Simulation summary

[r2SCAN+rVV10 with HSE06 band edges] I4/mmm Rb2CaH4(001) on I-42d SiO2(110), fit 2: VBO (Rb2CaH4 relative to SiO2) = 4.37 eV, CBO (Rb2CaH4 relative to SiO2) = 0.974 eV
[r2SCAN+rVV10] cubic GaAs(110)/rhombohedral KLaS2(10-14): work of separation = 0.439 J/m^2, shortest nearest-neighbour distance across the interface = 2.38 Å, interface dipole = 1.38 eV
[r2SCAN+rVV10] Pm-3m SmRh(110) on R-3m MgAl2Se4(0001) (remark: this method failed a lab check: work of separation): work of separation = 0.544 J/m^2
[r2SCAN+rVV10] F-43m GaN(110) on Fm-3m Xe(110): work of separation = 0.222 J/m^2, shortest nearest-neighbour distance across the interface = 3.20 Å, interface dipole = 0.784 eV
[r2SCAN+rVV10 with HSE06 band edges] P63/mmc Cr2AlC(0001) on P63mc CdS(11-20), fit 3 (remark: this method failed a lab check: a barrier's change between two metals on one substrate): Schottky barrier Φn = -0.0804 eV, Schottky barrier Φp = 2.27 eV
[r2SCAN+rVV10 with HSE06 band edges] film of monoclinic Al2O3(100) on cubic CaTe(100): VBO (Al2O3 relative to CaTe) = -3.59 eV, CBO (Al2O3 relative to CaTe) = 1.03 eV
[r2SCAN meta-GGA] tetragonal VNi9Al2 (No. 123): atomic volume = 11 Å3/atom
[r2SCAN+rVV10] film of Ag(001) on zircon-structured YPO4(100) (remark: this method failed a lab check: a work of adhesion's change between two substrates): work of separation = 0.670 J/m^2, Wad (capped at 2γ_metal) = 0.665 J/m^2, Young contact angle θY = 119 °
[HSE06 with spin–orbit coupling] In0.375Ga0.625As/InAs0.1875P0.8125 on InP(001): CBO (InAs0.1875P0.8125 relative to In0.375Ga0.625As) = 0.209 eV, VBO (In0.375Ga0.625As relative to InAs0.1875P0.8125) = 0.356 eV, computed band gap Eg of In0.375Ga0.625As = 0.602 eV, computed band gap Eg of InAs0.1875P0.8125 = 1.17 eV
[r2SCAN+rVV10] orthorhombic CsO(011)/rhombohedral Al2O3(01-12), fit 3: work of separation = 0.260 J/m^2, shortest nearest-neighbour distance across the interface = 3.23 Å, interface dipole = -0.233 eV
[r2SCAN+rVV10] cubic CsBr(110)/zircon-type HfSiO4(100): work of separation = 0.657 J/m^2, shortest nearest-neighbour distance across the interface = 2.73 Å, interface dipole = -1.95 eV
[r2SCAN+rVV10 with HSE06 band edges] film of monoclinic Pb2O3(10-2) on trigonal SiO2(10-10): VBO (Pb2O3 relative to SiO2) = 1.41 eV, CBO (Pb2O3 relative to SiO2) = -4.47 eV
[r2SCAN+rVV10] hexagonal TiB2(0001)/cubic Cs2GeF6(111) (remark: this method failed a lab check: work of separation): work of separation = 1.72 J/m^2
[r2SCAN+rVV10] I41/amd Sn(101) on P212121 BaSiO3(001), fit 2 (remark: this method failed a lab check: work of separation): work of separation = 0.455 J/m^2
[r2SCAN meta-GGA] hexagonal HfMoP (No. 189): work of adhesion at the interface with Zn(0001) calculated with the r2SCAN functional = 2.22 J/m^2
[HSE06 with spin–orbit coupling] GaAs/In0.8125Ga0.1875P on GaAs(110): CBO (In0.8125Ga0.1875P relative to GaAs) = -0.0301 eV, VBO (GaAs relative to In0.8125Ga0.1875P) = 0.290 eV, computed band gap Eg of GaAs = 1.30 eV, computed band gap Eg of In0.8125Ga0.1875P = 1.56 eV
[r2SCAN meta-GGA] PtTa/amorphous ZrO2 interface (remark: a learned potential made the glass): Φm,vac (separated metal slab) = 4.30 eV, unrelaxed work of separation = 3.19 J/m^2
[r2SCAN+rVV10 with HSE06 band edges] orthorhombic Ti3B4(001)/cubic Li2Te(110) Schottky contact, fit 2 (remark: this method failed a lab check: a barrier's change between two metals on one substrate): Schottky barrier Φn = 0.585 eV, Schottky barrier Φp = 2.33 eV
[r2SCAN+rVV10] P63/mmc C(0001) on P63/mmc WS2(0001): shortest nearest-neighbour distance across the interface = 3.39 Å, interface dipole = -0.258 eV
[r2SCAN+rVV10] cubic PtAl(110)/orthorhombic SrZrO3(001) (remark: this method failed a lab check: work of separation): work of separation = 1.97 J/m^2
[r2SCAN meta-GGA] Y4In2O (I4/mmm): crystal density = 5.66 g/cm3, decomposition energy ΔEd (compound minus competing phases) = 49 meV per atom, E_coh per atom = 4.74 eV per atom, N(EF) = 0.17 per eV per atom
[r2SCAN+rVV10] cubic LaPt2(111)/Cu3Au-type VIr3(111): work of separation = 3.82 J/m^2, shortest nearest-neighbour distance across the interface = 2.72 Å, contact potential difference Φ(LaPt2) − Φ(VIr3) = -1.50 eV
[r2SCAN+rVV10 with HSE06 band edges] film of monoclinic SrNb2O6(011) on monoclinic Ba2TiO4(001): VBO (SrNb2O6 relative to Ba2TiO4) = -0.369 eV, CBO (SrNb2O6 relative to Ba2TiO4) = -1.62 eV
[r2SCAN meta-GGA] Ti3Be on amorphous ZrO2 (remark: a learned potential made the glass; this method failed a lab check: effective work function on HfO₂): WF_eff = 3.77 eV
[r2SCAN+rVV10 with HSE06 band edges] hexagonal Tc(0001)/orthorhombic K2PtS2(001) Schottky contact, fit 2 (remark: this method failed a lab check: a barrier's change between two metals on one substrate): Schottky barrier Φn = 1.86 eV, Schottky barrier Φp = 0.542 eV
[r2SCAN meta-GGA] η2-CuAl (No. 12): shear modulus = 79 GPa, elastic modulus (E) = 196 GPa; vs experiment: Young's modulus 155 GPa
[r2SCAN+rVV10] cubic AlP(110)/cubic PbTe(100), fit 2: work of separation = 0.449 J/m^2, shortest nearest-neighbour distance across the interface = 2.50 Å, interface dipole = 0.862 eV
[r2SCAN meta-GGA] monoclinic CuCdAlTe3 (No. 8): crystal density = 5.44 g/cm3, decomposition energy ΔEd (compound minus competing phases) = 17 meV per atom, E_coh per atom = 3.02 eV per atom
[r2SCAN+rVV10] hexagonal Co(10-11)/orthorhombic Si2N2O(010): shortest nearest-neighbour distance across the interface = 1.97 Å, interface dipole = -0.345 eV
[r2SCAN+rVV10] tetragonal BiSc4Te3 (No. 139): shear modulus = 36 GPa, elastic modulus (E) = 92 GPa
[r2SCAN+rVV10] tetragonal TiAl3(001)/tetragonal Cr5B3(001): work of separation = 5.43 J/m^2, shortest nearest-neighbour distance across the interface = 2.37 Å, contact potential difference Φ(TiAl3) − Φ(Cr5B3) = -1.11 eV
[r2SCAN with HSE06 band edges] Ti5Si3 contact to CdS(000-1) (remark: this method failed a lab check: a barrier's change between two contacts on one III–V crystal; this method failed a lab check: a barrier's change between two nitrides or other such compounds on Si or Ge): Schottky barrier Φn = 0.436 eV, Schottky barrier Φp = 1.73 eV